Simulation summary

crystal & symmetry & system & method & remark & result & lab value \\
\hline
Zn4InGaO7 & P63/mmc & - & HSE06@PBE & - & calculated direct gap E$_{g}$,dir 2.669 eV & - \\
tetragonal NbTaSc$_{2}$O$_{8}$ & No. 82 & - & DFT-r2SCAN & - & m$_{e}$* 2.36 m_e & - \\
trigonal SnHfO$_{4}$ & No. 164 & - & DFT-PBE & - & harmonic mean of the directional hole effective masses 1.719 m_e & - \\
rhombohedral Co$_{3}$IrSi$_{4}$ & No. 146 & +2% [0001] uniaxial strain, lateral dimensions fixed & DFT-r2SCAN & - & lowest optical phonon frequency at Γ (imaginary shown as negative) 132.1 cm-1 & - \\
cubic FePd (iron palladium) & No. 221 & - & DFT-PBEsol & not the ground state & a 3.000 angstrom; ρ 9.979 g/cm^3; mean distance to the closest neighbouring atom 2.598 angstrom; shortest bond length from Fe to its first coordination sphere 2.598 angstrom; longest center-to-vertex distance in the Fe coordination polyhedron 2.598 angstrom & - \\
hexagonal GeC (germanium carbide) & No. 194 & - & PBE+D3(BJ) & - & m$_{e}$* 0.49 m_e & - \\
hexagonal MoSnSe$_{4}$ & No. 187 & at p = 6 GPa & DFT (LDA) & - & DOS at E$_{F}$ 0.339 states/eV per atom & - \\
orthorhombic WCoP & No. 62 & - & PET-OMat-S (machine-learned potential) & - & cell volume per atom 12.2 A^3/atom & - \\
rhombohedral ScLiS$_{2}$ & No. 166 & - & DFT-PBEsol & - & ρ 2.788 g/cm^3; mean distance to the closest neighbouring atom 2.572 angstrom; a 3.648 angstrom; unit-cell parameter c 17.99 angstrom; average of the 6 shortest interatomic distances from the Sc site 2.558 angstrom & a = 3.687 Å (powder diffraction) \\
monoclinic Pb$_{3}$SnSe$_{2}$Te$_{2}$ & No. 12 & - & DFT-r2SCAN & doubtful & harmonic mean of the directional hole effective masses 0.110 m_e & - \\
tetragonal BiNaO$_{2}$ & No. 99 & - & PBE+D3(BJ) & - & lowest optical phonon frequency at Γ (imaginary shown as negative) 164.2 cm-1 & - \\
cubic perovskite CaFeO3 & Pm-3m & - & SevenNet-0 (machine-learned potential) & - & cell volume per atom 11.3 A^3/atom & - \\
tetragonal Cu$_{2}$CoMg & No. 111 & - & DFT-PBE & - & magnetization M 0.00 Bohr magnetons per atom & - \\
monoclinic NiCoSi$_{2}$ & No. 4 & ε_[100] = -3%, uniaxial & DFT-PBEsol & - & cell volume per atom 10.7 A^3/atom & - \\
monoclinic MoWO$_{4}$ & No. 8 & at p = 1 GPa & rev-vdW-DF2 & - & cell volume per atom 11.1 A^3/atom & - \\
β-quartz germanium dioxide & No. 180 & - & PBE+D3(BJ) & - & calculated bandgap energy 3.29 eV & GeO2 (rutile, P42/mnm): band gap 4.68 eV (10 K, optical absorption) \\
trigonal MgGeN$_{2}$ (magnesium germanium nitride) & No. 156 & (0001)-plane biaxial strain: +1.6% & GW (G₀W₀@PBE) & - & calculated direct gap E$_{g}$,dir 0.755 eV & MgGeN2 (Pna21): band gap 4.28 eV (film, optical transmittance) \\
YCd4PO4 & P4/mmm & +2.4% biaxial strain in the (001) plane & CHGNet 0.3.0 (machine-learned potential) & - & E$_{strain}$ 10.53 meV atom⁻¹; mean biaxial stress (tension positive) 4.071 GPa & - \\
monoclinic KCrO$_{2}$ (potassium chromite) & No. 12 & - & PBEsol+U & doubtful & m$_{e}$* 1.08 m_e & - \\
rhombohedral SbFeS$_{3}$ & No. 161 & - & DFT-PBE & doubtful & largest local magnetic moment (spin contribution) 0.806 μB & - \\
orthorhombic MoCrN$_{2}$ & No. 51 & - & DFT-PBEsol & - & calculated bandgap energy 0.00 eV & - \\
hexagonal NiMg$_{2}$ & - & (10-10)-plane biaxial strain: +2.4%, cell clamped out of plane & PET-OMAD-S (machine-learned potential) & - & E$_{strain}$ 8.786 meV atom⁻¹; mean biaxial stress (tension positive) 3.342 GPa & - \\
rhombohedral YScO$_{3}$ & No. 167 & - & DFT-PBEsol & doubtful & unit-cell parameter c 14.73 angstrom; average of the 6 shortest interatomic distances from the Y site 2.237 angstrom & - \\
cubic SnMg$_{4}$SiO$_{8}$ & No. 216 & - & LAK & - & m$_{e}$* 0.36 m_e & - \\
paraelectric lithium niobate & - & at p = 5 GPa & DFT-PBEsol & - & cell volume per atom 10.3 A^3/atom & LiNbO3 (R-3c) at ambient pressure: volume 10.29 Å³/atom (diffraction) \\
MnP & Pnma & - & DFT-PBE & doubtful: it includes the strain energy of another functional's geometry & heat of formation -0.59 eV atom⁻¹ & formation enthalpy -23 kcal/mol (298 K) \\
monoclinic Sb$_{2}$In$_{2}$Se$_{3}$Te$_{3}$ & No. 6 & - & PBE+D3(BJ) & - & calculated bandgap energy 0.00 eV & - \\
ScInAlN3 & P3m1 & - & DFT-PBEsol & - & m$_{e}$* 0.52 m_e & - \\
NiWO4 & P2/c & +2.4% uniaxial strain along [100] & CHGNet 0.3.0 (machine-learned potential) & - & cell volume per atom 11.3 A^3/atom & unstrained NiWO4 (P2/c): volume 10.65 Å³/atom (diffraction) \\
PbB2SiO6 & R-3 & - & MACE-MPA-0 (machine-learned potential) & - & elastic tensor component C$_{44}$ 43.86 GPa; Hill-averaged Poisson ratio 0.301; longitudinal wave velocity of the polycrystalline aggregate 6.461 km s⁻¹; polycrystalline transverse sound velocity 3.450 km s⁻¹; elastic-constant Debye temperature T$_{D}$ 522.1 K & - \\
Cu3Au-type SnPt$_{3}$ & - & (110)-plane biaxial strain: -2.25%, cell clamped out of plane & DFT-PBEsol & - & density of states within about 0.2 eV of the Fermi energy 0.289 states/eV per atom; average band velocity magnitude at E$_{F}$ 3.247 10⁵ m/s; E$_{strain}$ 27.83 meV atom⁻¹; mean biaxial stress (tension positive) -13.14 GPa & - \\
KSr$_2$AsCl$_2$ & P$\bar{6}$m2, no. 187 & - & PBE+D3(BJ) & - & m$_{e}$* 0.27 m_e & - \\